DFT results

NbMnSr₂O₆ (I4/m, no. 87) / DFT (LDA) / net spin moment: 0.40 μ_B/atom
Ru₄Hf₃Sb (R-3m, no. 166) / SevenNet-0 (machine-learned potential) / enthalpy of formation: -0.65 eV per atom
Mo₃W₂Nb₄ (P-3m1, no. 164) / PET-OMAD-S (machine-learned potential) (remark: without LO-TO splitting) / highest optical phonon frequency at Γ: 237 cm^-1
MnP (Pnma) / DFT (r2SCAN) (remark: doubtful) / volume: 12.0 Å³ per atom [measured: volume 12.34 Å³/atom (diffraction)]